| formula | symmetry | theory | calculated band gap E_g [eV] | lab value |
|---|---|---|---|---|
| MgZn2O3 | C2/m | PBE0@PBE | 4.34 | MgZn2O3 (alloy, P63mc): band gap = 3.99 eV (film, optical transmission) |